hydroxylated m-HfO₂(-111) (2.3 nm⁻² terminal OH, 2.3 nm⁻² bridging OH) with 6.1 nm⁻² adsorbed HCl, reaction HCl(g) → HCl(surface, split or whole), 1.31 nm² cell by (RPA+rSE)@PBEsol//r2SCAN+rVV10 (remark: not checked against measurements; rSE may overbind here) → mean reaction energy (from zero up to this coverage) -1.22 eV
pseudomorphic Pd on Zr(0001) by r2SCAN+rVV10 → biaxial misfit strain (positive if stretched) (against its own fcc (111)) 17.5 %
clean Si(100)-p(2×2) surface with buckled dimers, etch step F2(g) → 2 F (each on 1 Si) (F2 breaking its F-F bond), 1.18 nm² cell by r2SCAN+rVV10 (remark: its k-points omit Γ, so the gap may be too wide) → highest occupied level of the slab (before the step, relative to vacuum) -5.35 eV, lowest unoccupied level of the slab (before the step, relative to vacuum) -4.91 eV
SiH₃OC(CF₃)(CHC(CF₃)(O)) adsorbed on the Rh(211) surface by detailed balance with unit sticking on rev-vdW-DF2 (remark: this method missed its lab check on binding energies; some starts fell apart, so it may be short-lived) → log10 of the desorption rate constant in s⁻¹ (200 °C) -6.2, log10 of the desorption rate constant in s⁻¹ (300 °C) -1.8, log10 of the desorption rate constant in s⁻¹ (400 °C) 1.2
NiSi in Pnma, off-center H on Si's site by LAK + defect scattering theory (remark: not checked against measurements) → residual resistivity in the dilute limit (averaged over directions) 11.1 μΩ cm per at.%
reaction Al(hfac)I2* → Al(hfac)I* + I* on Al-terminated θ-CuAl2(001), hfac: hexafluoroacetylacetonate by harmonic transition-state theory on optB88-vdW//rev-vdW-DF2 (remark: the same calculation in rev-vdW-DF2 missed its lab check on barriers; an adsorbate has partly split; an earlier saddle may be higher) → log10 of the forward rate constant in s⁻¹ (200 °C) 12.4, log10 of the forward rate constant in s⁻¹ (300 °C) 12.3, log10 of the forward rate constant in s⁻¹ (400 °C) 12.3
ZrSiO4 in I41/amd, interstitial P, in the lowest form on its migration path by DFT-HSE06 (remark: a rival form or path lies close; not checked against measurements) → lowest principal value of the elastic dipole (positive if it expands the crystal) (charge -1, Fermi level at the valence band top) 16.1 eV, middle principal value of the elastic dipole (positive if it expands the crystal) (charge -1, Fermi level at the valence band top) 21.2 eV, highest principal value of the elastic dipole (positive if it expands the crystal) (charge -1, Fermi level at the valence band top) 30.8 eV
gas-phase dissociative ionization e⁻ + SiCl(OMe)2 → Si(OMe)2⁺ + Cl + 2 e⁻ by PBE0-D3(BJ)//ωB97X-D3(BJ) (remark: not checked against measurements) → thermochemical threshold energy at 0 K 11.31 eV
CH₂CHCHC(ads) on Ni(111) by r2SCAN+rVV10//rev-vdW-DF2 (remark: the same calculation in rev-vdW-DF2 missed its lab check) → formation energy (against CH4(g) and H2(g)) 4.27 eV
(01-12)-oriented InF₃ surface, reaction In* + 3 F* + 3 C2H6(g) → In vacancy + In(C2H5)3(g) + 3 HF(g) at a top In atom (originally bonded to 6 F), 1.17 nm² cell by rev-vdW-DF2//r2SCAN+rVV10 (remark: r2SCAN+rVV10 missed its lab check on which materials etch) → overall reaction energy per atom removed 7.02 eV
the gas-phase dissociative electron attachment e⁻ + Ir(EtCp)(C2H4) → Ir(C2H4) + EtCp⁻ by ωB97M-V//ωB97X-D3(BJ) (remark: not checked against measurements) → thermochemical threshold energy at 0 K 2.28 eV
initially bare TiN(100), after adsorbing 8.4 O per nm², removal of one surface atom as Ti(g), 0.71 nm² cell by rev-vdW-DF2//r2SCAN+rVV10 (remark: not checked against measurements; a rebuilt layer, which a real surface needn't reach; an upper bound; the slab may be too thin) → removal energy (at the easiest site found, with any ligands taken from the surface) 10.82 eV
bare, unpassivated amorphous InGaZnO₄, Si atom (in C6H18N3Si; bonded to 3 N, and to O of the surface) of reacted SiH(NMe2)3 (split into C6H18N3Si (on O and Zn) and H (on Ga)), coverage 0.86 per nm² by r2SCAN+rVV10 (remark: one small patch, and a learned potential made the glass; other products may be lower) → shortest bond length Si-N 1.71 Å, longest bond length Si-N 1.86 Å, bond length Si-O (to the surface) 1.60 Å, height above the adsorbate-free surface's top heavy atom 1.3 Å
o-SiP by rev-vdW-DF2 → volume 21 Å³ per atom [experimental value: volume 20.64 Å³/atom (293 K, diffraction)]
amorphous indium gallium zinc oxide with an atomic ratio of In:Ga:Zn = 1:1:2, Zn atom (bonded to 4 O; 3.22 Å from the defect) at interstitial H (charge +1; as a hydroxyl; nearest metals Ga at 2.4 Å, Zn at 2.5 Å, Zn at 2.6 Å, Zn at 2.8 Å and Ga at 2.9 Å) by DFT-r2SCAN (remark: not checked against measurements; a learned potential made the glass; without the cell's charged background, about 0.2 eV higher per unit of positive charge; with the core hole its sign may differ) → initial-state Zn 1s binding-energy shift (relative to its element's mean in the defect-free film) 0.33 eV, initial-state Zn 1s binding-energy shift (relative to the same atom without the defect) 0.09 eV
Mo–F bond in gas-phase MoF by B2GP-PLYP-D3(BJ)//ωB97X-D3(BJ) (remark: not checked against measurements) → bond dissociation energy at 0 K 4.83 eV
rhombohedral LiNbO₃ in R3c, rhombohedral, B interstitial, with the pure elements as reservoirs by rev-vdW-DF2 with HSE06 band edges (remark: a lower state may be missing; not checked against measurements) → formation energy with Fermi level in mid gap -3.30 eV, most stable charge with Fermi level in mid gap 3 e
sapphire (Al₂O₃), pair made of a native O interstitial and a native O interstitial, charge +2, spin 1, about C1 symmetry, nucleus: O with 1 O at 1.38 Å and 2 Al at 1.83 to 1.87 Å, 3.19 Å from the atom with the most spin by DFT-HSE06 → isotropic ¹⁷O hyperfine coupling a -1.47 MHz, axial ¹⁷O hyperfine coupling b (A∥ = a + 2b) -7.13 MHz, quadrupole coupling eQVzz/h of ¹⁷O -18.8 MHz, field-gradient asymmetry η 0.41, net spin on the atom (in its Voronoi cell) 0.050 electrons, net s spin on the atom (in its PAW sphere) 0.001 electrons
GaN, Ru dopant on a Ga site, net spin 3 μB at charge 0 and 4 μB at charge -1, in a metastable form at charge 0 by DD-r2SCAN (remark: a lower electronic state was found; the spin is unsure) → transition level above valence band (0/-1) 2.60 eV, transition level below conduction band (0/-1) 1.09 eV
β-Si₃N₄ in P6₃/m, hexagonal, H dopant on a N site, 2c (on the threefold axis) N site, charge +2 by PBEsol (partly with r2SCAN force constants) + T-matrix (remark: not checked against measurements; the defect's scattering is probably a little low; a weak resonance can come from the cell's size; this method makes the pure crystal's conductivity far too high; rough, as a distortion around the defect is nearly unstable) → resonant phonon-scattering frequency 3.6 THz
an isolated pair of neutral He and Cl atoms, lowest electronic state found, relative to the separate atoms by scalar-relativistic CCSD(T) (remark: not checked against measurements) → interaction energy (0.6 Å apart) 67.68 eV, interaction energy (0.7 Å apart) 40.01 eV, interaction energy (0.8 Å apart) 25.24 eV, interaction energy (0.9 Å apart) 17.22 eV, interaction energy (1 Å apart) 12.17 eV, interaction energy (1.1 Å apart) 8.677 eV
dried a-SiO₂ slab with a free OH coverage of 1.4 nm⁻² and strained Si exposed at the surface, F atom (bonded to Si of the surface; F-surface Si 1.57 Å) of reacted NF3 (split into FNO (with O from the slab, with no bond to the surface) and 2 × F (on Si)), coverage 0.69 per nm² by r2SCAN on r2SCAN+rVV10 geometries (remark: one small patch, and a learned potential made the glass; the surface is metastable, as it has a lower form; other products may be lower) → Bader charge of F (ground state) -0.83 e, Bader charge of F (with the core hole, counting its charge) 0.00 e, adsorbate's gain of Bader electrons with the core hole (which overstates the charge transfer) 0.17
the reaction Al(C2H5)Cl* → AlCl* + C2H5* on Al-terminated γ-TiAl(110) by rev-vdW-DF2 → Al-C distance in the transition state (breaking bond) 2.60 Å, magnitude of the transition state's imaginary frequency (rigid slab) 57 cm-1, net Bader charge on the adsorbate in the transition state -0.95 e, zero-point correction to the forward barrier -0.02 eV
cleavage of chlorine from surface-bound SiH₃Cl, with SiH₃ and Cl both staying adsorbed, on tetragonal WSi₂(112) terminated by silicon by r2SCAN+rVV10//rev-vdW-DF2 (remark: not checked against measurements) → reaction energy (each species adsorbed separately) -1.43 eV